compound	symmetry	theory	volume [Å³ per atom]	experimental value
YBi2O4I	P4/mmm	r²SCAN+D4	18.3	volume 18.14 Å³/atom (diffraction)
Sr2YSbO6	R-3	r²SCAN	14.1	-
LiGdCl4	I41/a	r²SCAN	23.0	volume 22.91 Å³/atom (diffraction)
Tl3NbO4	P-3	r²SCAN	24.5	-
MgPtI6	P312	optB86b-vdW	36.3	-
NaLi4LuSi2O8	Pbcm	r²SCAN	10.4	-
CsAgCdSe2	Cmme	r²SCAN+rVV10	30.2	-
K2PbH2S3	P1	r²SCAN+rVV10	23.5	-